DFT results

The (001) surface of GaCl2 (Pnna) (4.7 Å film) was studied in PBEsol, where its electron affinity equals 2.90 eV.
cubic ZnTe was studied in Stillinger-Weber (force field), where its volume equals 28.4 Å³/atom. As measured, ZnTe (F-43m) has a volume of 28.08 Å³/atom (diffraction).
Within PBE0@PBE, the (10-10) face of wurtzite ZnO (slab thickness = 11.4 Å) is found to have a theoretical smallest direct gap of 3.236 eV. As measured, bulk ZnO (P63mc) has a band gap of 3.37 eV (300 K).
Nb1 Pd1 Si1 (Pnma, No. 62) was studied in PET-OMAD-S (machine-learned potential), where its energy of formation equals -0.77 eV/atom.
Within PET-OMAD-S (machine-learned potential), Ta3WO8 (C2/m) is found to have a shear modulus (Hill average) of 110.3 GPa, a Young's modulus (Hill average) of 291.1 GPa and a highest zone-centre vibration of the computed cell of 720.0 cm⁻¹.
The (001) surface of RuCo2 (C2/m) (11.4 Å film) was studied in PBEsol, where its surface energy equals 3.76 J/m2.
Within HSEsol, the (010) surface of ZrTiO4 (P21/m) (5.8 Å film) is found to have an ionization energy of 8.63 eV.
Within r2SCAN, O3 Sn1 Zn1 (C2/m, No. 12) is found to have a volume of 13.1 Å³/atom.